DFT (r2SCAN) gives RhPtSi (F-43m) a bulk modulus of 233 GPa.
DFT (r2SCAN) predicts that Cl₆CuLiSr (P312) has a volume of 24.0 Å³/atom.
HSE06+D3(BJ) gives HfS₆W₂ (P3̄1m) an energy of formation of -0.96 eV/atom.
DFT-PBEsol gives AlLaO₃ (P6₃/mmc) a calculated band gap of 3.37 eV. Experimentally, AlLaO3 (R-3c) has a band gap of 5.6 eV (single crystal, optical measurement).
vdW-DF3-opt2 predicts that RhV (P2/m) (-1% biaxial strain in the (001) plane) has a calculated band gap of 0.00 eV.
DFT (LDA) gives GaIn₄P₂Sb₃ (R3m) (+2% biaxial strain in the (0001) plane, other dimensions held) an energy relative to the unstrained cell of 9.040 meV/atom and a mean in-plane stress, positive in tension of 2.401 GPa.
r2SCAN+rVV10 gives IrMnNbNi (Pmmm) a density of states within about 0.2 eV of the Fermi level of 0.578 states/eV per atom, a mean Fermi velocity of 3.943 10⁵ m/s, a spin polarisation near the Fermi level of -70.59 % and a largest spin moment on one atom of 3.233 μB.
DFT (r2SCAN) predicts that Cd2SnSiAs4 (I-42m) (+2.4% uniaxial strain along [100]) has a lattice constant c of 12.20 Å, a density of 5.308 g/cm³, a mean distance to the nearest neighbour of 2.483 Å, a shortest distance from As to its first shell of neighbours of 2.388 Å, a longest distance from As to its first shell of neighbours of 2.677 Å and a mean transverse strain of -0.842 %.
rVV10 gives Eu4AgAs (Cmmm) a transverse speed of sound in a polycrystal of 1.556 km/s and an elastic Debye temperature of 163.4 K.
DFT-PBEsol predicts that BCd₂ClN₂ (C2/c) has a transverse speed of sound in a polycrystal of 1.811 km/s and an elastic Debye temperature of 235.5 K.
PET-OMat-S (machine-learned potential) gives In₄P₄SZn (R3m) an energy of formation of -0.32 eV/atom.
MACE-MPA-0 (machine-learned potential) predicts that Na6OTe2 (Fm-3m) has a shear modulus (Hill average) of 14.14 GPa, a Young's modulus (Hill average) of 35.46 GPa, an elastic constant C11 of 46.40 GPa, an elastic constant C12 of 12.74 GPa, an elastic constant C44 of 12.59 GPa and a Poisson's ratio (Hill average) of 0.253.
rev-vdW-DF2 predicts that BaTiNb2O8 (P-3m1) (+1.5% uniaxial strain along [11-20]) has an energy relative to the unstrained cell of 0.892 meV/atom and a uniaxial stress, positive in tension of 1.149 GPa.
PET-OMat-S (machine-learned potential) gives Al₄As₄HgSe (R3m) a lowest optical phonon at the zone centre (negative if imaginary) of 27.97 cm⁻¹.
r2SCAN+D3(BJ)-ATM predicts that Ba4YLu3O10 (C2) has an energy of formation of -3.41 eV/atom.
MACE-MPA-0 (machine-learned potential) predicts that CdHgSnSiBi4 (I-4) has a highest zone-centre vibration of the computed cell of 254.0 cm⁻¹ and an energy of mixing from Hg2SnSiBi4 and Cd2SnSiBi4 in the I-4 structure of 0.511 meV/atom.